First-principles data

Ba2ZnMoO6 in Fm-3m by HSE06@PBE -> calculated bandgap 4.14 eV
WMoS3Se in P3m1, +3.6% uniaxial strain along [0001] by PET-MAD-S 1.6+D3(BJ) (machine-learned potential) -> frequency of the lowest Γ-point optical mode (negative values denote imaginary frequencies) 17.71 1/cm
Mn5Fe in P-62m by hybrid DFT (HSE06) (remark: without LO-TO splitting) -> maximum zone-center phonon frequency (no LO-TO splitting) 275 1/cm
SiTe2 in Ibam by r²SCANh -> calculated bandgap 0.92 eV
La6MoO12 in R-3, at 6 GPa by DFT (r2SCAN) -> relative volume change -4.101 %
TiRh7 in Fm-3m, +1% biaxial strain in the (001) plane by WC -> near-Fermi-level density of states (DOS, window half-width ≈ 0.2 eV) 0.902 states/eV per atom
Sn6SiO8 in F-43m by DFT-PBEsol -> compression modulus 42 GPa
Ag2CoSnS4 in I-42m, -1.6% biaxial strain in the (100) plane by PBEsol+SOC -> calculated bandgap 0.00 eV
Cs3Au2I in Immm by DFT-PBEsol -> compression modulus 10 GPa
CdCN2 in R-3m by AM05 -> volume 13.2 Å3/atom; vs experiment: volume 13.10 Å³/atom (diffraction)
Ba2CaSnTe4 in P2/m by DFT-PBEsol -> ΔH_f -1.34 eV/atom
BaCaZnAs2 in Cmc21 by DFT (r2SCAN) -> frequency of the highest optical mode at Γ in the computed cell 248.7 1/cm
MoAu5 in Cmmm by DFT (r2SCAN) (remark: not the ground state) -> volume 17.6 Å3/atom
CdPb2HgSTe3 in Pm by DFT-PBEsol (remark: doubtful: the cell and its end members may not have kept one structure) -> excess enthalpy over a mechanical mixture of Pm Cd3HgSTe3 and Pm Pb3HgSTe3 35.63 meV/atom
NaLaVO4 in P4/nmm by PBEsol+SOC (remark: not the ground state) -> magnetic moment per atom 0.12 μB per atom
Y3Lu3WO12 in R3 by BLYP -> calculated bandgap 2.92 eV